Simulation summary

compound & symmetry & case & theory & remark & E$_{form}$ [eV per atom] & experiment \\
\hline
Sc$_4$In$_2$GaN$_7$ & No. 107 & - & GGA-PBEsol & - & -1.13 & - \\
Y$_4$Rh$_3$Pt & No. 123 & - & r²SCAN & - & -1.00 & - \\
FeNiAl$_2$ & No. 123 & - & RPA@PBEsol & doubtful: it includes the strain energy of another functional's geometry & -0.45 & AlFe0.5Ni0.5 (alloy, Pm-3m): formation enthalpy -89 kJ/mol (high-temperature direct synthesis calorimetry) \\
Ti$_2$FeRuCo$_2$Al$_2$ & No. 115 & - & HSE06 & - & -0.57 & - \\
VRh$_7$ & No. 187 & - & r²SCAN & - & -0.19 & - \\
Te$_2$Se & No. 186 & P63mc symmetry prior to optimization & LDA & - & 0.01 & - \\
niobium monoselenide (NbSe) & No. 187 & - & OFR2 & - & -0.66 & - \\
LiBiO$_2$ & No. 129 & - & LDA & doubtful: it includes the strain energy of another functional's geometry & -1.68 & - \\
Ba$_2$TiNbO$_6$ & No. 123 & - & GGA-PBEsol & - & -3.15 & - \\
MgAgAlSe$_3$ & No. 9 & - & r²SCAN & - & -0.97 & - \\
ZGP (ZnGeP$_2$) & No. 160 & - & HSE06 & doubtful: it includes the strain energy of another functional's geometry & -0.16 & ZnGeP2 (I-42d): formation enthalpy -96.7 kJ/mol \\
ZrTiSnS$_6$ & No. 146 & - & LDA & - & -1.16 & - \\
arsenic(II) sulfide (AsS) & No. 15 & - & HSE06+D3(BJ) & doubtful: it includes the strain energy of another functional's geometry & -0.18 & formation enthalpy -33.6 kJ/mol, or -0.174 eV per atom (at 298 K, by fluorine bomb calorimetry) \\
Ru2PdNiSiGe3 & Cm & - & GGA-PBEsol & - & -0.42 & - \\
Ti$_4$Rh$_4$Bi$_3$As & No. 215 & - & SOGGA & - & -0.58 & - \\
SrYFe$_2$O$_5$ & No. 123 & - & WC & doubtful: it includes the strain energy of another functional's geometry & -2.25 & - \\
TaNb$_2$MoAs$_4$ & No. 25 & - & r²SCAN & - & -0.62 & - \\
PbZn$_2$STe$_2$ & No. 44 & - & GGA-PBEsol & - & -0.33 & - \\
Sn2BO3Br & P321 & - & MACE-MPA-0 (machine-learned potential) & - & -1.73 & - \\
MgCd$_4$Zn$_2$Te$_7$ & No. 44 & - & vdW-DF2 & doubtful: it includes the strain energy of another functional's geometry & -0.50 & - \\
D022 NbNi$_3$ & - & - & SevenNet-l3i5 (machine-learned potential) & - & -0.30 & NbNi3 (δ): formation enthalpy -130 kJ/mol \\
C$_{14}$H$_{18}$Ag$_2$Cl$_4$As$_2$ & No. 12 & - & rVV10 & - & -0.12 & - \\
ordered Pb$_2$ZnS$_{1.5}$Se$_{1.5}$ & No. 12 & - & vdW-DF-cx & doubtful: it includes the strain energy of another functional's geometry & -0.59 & - \\
Ti2ZrCo3 & P4/mmm & - & MACE-MPA-0 (machine-learned potential) & - & -0.37 & - \\